First-principles data

## AlPdAg5 (space group P1), external pressure of 12 GPa
r2SCAN meta-GGA results
volume: 15.2 Å³ per atom

## WAlO4 (space group C2/m)
r2SCAN meta-GGA results
remark: doubtful
mean electron effective mass: 3.58 electron masses

## Ba3SSe2 (space group P-3m1)
MACE-MPA-0 (machine-learned potential) results
elastic constant C44: 28.88 GPa
Poisson's ratio (Hill average): 0.263
longitudinal speed of sound in a polycrystal: 4.035 km/s
transverse speed of sound in a polycrystal: 2.290 km/s
elastic Debye temperature: 229.6 K

## Y3PdZn2 (space group P4/mmm), +2.4% uniaxial strain along [001]
DFT (PBEsol) results
volume: 21.5 Å³ per atom

## AuPdCa (space group Imma)
SevenNet-0 (machine-learned potential) results
lowest optical phonon at the zone centre (negative if imaginary): 26.37 cm⁻¹

## CrAg3 (space group I4/mmm)
HSE06 hybrid DFT results
density of states within about 0.4 eV of the Fermi level: 0.262 states/eV per atom
shear modulus (Hill average): 20.60 GPa
Young's modulus (Hill average): 57.11 GPa
largest spin moment on one atom: 4.262 μB
Poisson's ratio (Hill average): 0.386
longitudinal speed of sound in a polycrystal: 3.533 km/s

## ZnLaGe (space group P63/mmc)
optB86b-vdW results
volume: 23.0 Å³ per atom

## Al6MoNb (space group Cmmm)
r2SCAN meta-GGA results
density of states within about 0.4 eV of the Fermi level: 0.331 states/eV per atom

## Co3FeTi12 (space group C2/m), (001) plane strained biaxially by -1%
r2SCAN meta-GGA results
lattice constant a: 10.07 Å
lattice constant b: 8.746 Å
lattice constant c: 5.400 Å
density: 5.714 g/cm³
mean distance to the nearest neighbour: 2.519 Å
shortest distance from Fe to its first shell of neighbours: 2.480 Å

## PtRhV2 (space group Cmmm)
rev-vdW-DF2 results
density of states within about 0.2 eV of the Fermi level: 0.926 states/eV per atom
mean Fermi velocity: 4.005 10⁵ m/s

## KAuCl4 (potassium tetrachloroaurate) (space group P21/c), +1.6% uniaxial deformation along [010]
r2SCAN meta-GGA results
lattice constant a: 8.667 Å
lattice constant b: 6.488 Å
lattice constant c: 12.20 Å
density: 3.679 g/cm³
mean distance to the nearest neighbour: 2.447 Å
shortest distance from K to its first shell of neighbours: 3.174 Å
measured: KAuCl4 (P21/c): a = 8.619, b = 6.35, c = 12.169 Å (178 K, X-ray diffraction, on the paper's own axes); unstrained KAuCl4 (monoclinic, P21/c): density 3.75 g/cm³

## Sc2Ga2Se3Te3 (space group P2/m)
r2SCAN+D3(BJ) results
volume: 26.5 Å³ per atom

## Cs2SnF6 (cesium hexafluorostannate) (space group Fm-3m), with the lattice vectors of Cs2GeF6
DFT (PBEsol) results
mean distance to the nearest neighbour: 2.249 Å
mean distance from the Sn site to its 6 nearest neighbours: 1.986 Å

## ReNa2F6 (space group P-3m1)
DFT-LDA results
remark: doubtful: it includes the strain energy of another functional's geometry
formation energy: -2.47 eV per atom

## Ti2PtS4Se2 (space group Cm)
PBEsol+DMFT results
largest lasting moment of a d shell in the paramagnet: 0.035 μB
largest instantaneous moment of a d shell: 1.465 μB

## Pd6MnZr (space group P4/mmm)
PBEsol+SOC results
density of states within about 0.2 eV of the Fermi level: 0.580 states/eV per atom
largest spin moment on one atom: 3.857 μB
largest orbital moment on one atom, in size: 0.009 μB

## SrO2 (strontium peroxide) (space group Pnma), (001) plane strained biaxially by -1.6%
TPSSh results
calculated band gap: 4.01 eV

## FeCoSi (space group Pnma), +2.4% biaxial strain in the (010) plane
HISS results
calculated band gap: 0.00 eV

## HfS2O6 (space group P-3m1)
HSE06+D3(BJ) results
calculated smallest direct gap: 5.895 eV
median energy of the optical transitions: 10.66 eV

## Fe5Al3 (space group Cmmm), +1.5% uniaxial strain along [001]
DFT (PBEsol) results
longest distance from Fe to its first shell of neighbours: 2.905 Å
mean transverse strain: -0.347 %

## Cr2Mo3HfN6 (space group P3m1)
SG4 results
density of states within about 0.4 eV of the Fermi level: 0.574 states/eV per atom

## NaP3O8 (space group C2/m), -2% uniaxial deformation along [001]
HSE06 hybrid DFT results
longest distance from P to its first shell of neighbours: 1.696 Å

## InZr3N (space group Pm-3m), -1% uniaxial deformation along [001]
PET-OMat-S (machine-learned potential) results
volume: 18.4 Å³ per atom

## V3In (space group Cmcm)
PET-OMAD-S (machine-learned potential) results
remark: doubtful: it relaxed to a cell whose proportions differ from the given one's by over 8%; without LO-TO splitting
highest zone-center phonon frequency: 293 cm⁻¹